DFT results

rev-vdW-DF2 run on orthorhombic SiSe2 (Ibam, No. 72) finished: mean atomic volume = 28.2 Å3/atom; vs measured: volume = 28.25 Å³/atom (diffraction)
PET-OMat-S (machine-learned potential) run on La3FeAl2O9 (P4/mmm), -1.2% biaxial strain in the (001) plane finished: mean atomic volume = 11.0 Å3/atom
DFT (PBEsol) run on InGaSe3 (P63/mmc, No. 194) finished: mean atomic volume = 24.5 Å3/atom
r2SCAN+D3(BJ) run on CdI2-type SnSe2 finished: mean atomic volume = 26.3 Å3/atom; vs measured: volume = 25.74 Å³/atom (diffraction)
DFT (PBE) run on Sr2HfNbO6 (P4/mmm, No. 123) finished: mean atomic volume = 13.8 Å3/atom
DFT (LDA) run on WAg (Pm-3m) finished: mean atomic volume = 15.7 Å3/atom
DFT (r2SCAN) run on Pb2ZrTiO6 (Fm-3m, No. 225), pressure: 5 GPa finished: mean atomic volume = 12.9 Å3/atom
DFT (PBEsol) run on LuScFe4O8 (C2/m, No. 12) (remark: not the ground state) finished: mean atomic volume = 11.6 Å3/atom
DFT (r2SCAN) run on PtCo2Si6 (P-3m1, No. 164) finished: mean atomic volume = 13.6 Å3/atom
PET-OMAD-S (machine-learned potential) run on TiSi2O6 (C222, No. 21), pressure: 12 GPa finished: mean atomic volume = 14.1 Å3/atom
PET-OMat-S (machine-learned potential) run on SnSi5C6 (C2, No. 5), pressure: 15 GPa finished: mean atomic volume = 10.6 Å3/atom
SevenNet-l3i5+D3(BJ) (machine-learned potential) run on BaSrHf2O6 (Pmm2, No. 25), biaxial ε_∥ = +3%, (100) plane finished: mean atomic volume = 14.9 Å3/atom
r2SCAN+D3(BJ) run on Ga8Se5S3 (P3m1, No. 156), biaxial ε_∥ = +0.5%, (0001) plane finished: mean atomic volume = 23.6 Å3/atom
rVV10 run on W2MoS6 (P3m1), -1.5% biaxial strain in the (0001) plane finished: mean atomic volume = 18.2 Å3/atom
DFT (r2SCAN) run on tetragonal Cu2CdGeSe4, biaxial ε_∥ = +0.75%, (110) plane finished: mean atomic volume = 23.3 Å3/atom
PET-OMat-S (machine-learned potential) run on Ge5SSeTe3 (Cm, No. 8) finished: mean atomic volume = 26.1 Å3/atom
DFT (LDA) run on Ge7C (P3m1, No. 156) finished: mean atomic volume = 19.6 Å3/atom
MEAM (force field) run on MnCoNi2 (Pmmm, No. 47), -2% strain applied along the [100] axis finished: mean atomic volume = 11.2 Å3/atom
DFT (PBE) run on Ga2SbAs (P3m1, No. 156) finished: mean atomic volume = 26.9 Å3/atom
PET-OMAD-S (machine-learned potential) run on C11b MoSi2, pressure: 12 GPa finished: mean atomic volume = 12.6 Å3/atom; vs measured: MoSi2 (I4/mmm) at ambient pressure: volume = 13.42 Å³/atom (diffraction)
DFT (PBEsol) run on heazlewoodite-type Ni3Se2, biaxial ε_∥ = -1.5%, (0001) plane finished: mean atomic volume = 14.2 Å3/atom; vs measured: unstrained Ni3Se2 (R32): volume = 15.21 Å³/atom (diffraction)
PET-OMat-S (machine-learned potential) run on L12 LaPd3 finished: mean atomic volume = 18.9 Å3/atom; vs measured: volume = 18.85 Å³/atom (diffraction)
DFT (PBEsol) run on La2Ru3Pt3B4 (P6/mmm, No. 191), biaxial ε_∥ = -3%, (10-10) plane finished: mean atomic volume = 13.4 Å3/atom
MACE-MPA-0 (machine-learned potential) run on Co2Ni3Si10 (Immm) finished: mean atomic volume = 13.2 Å3/atom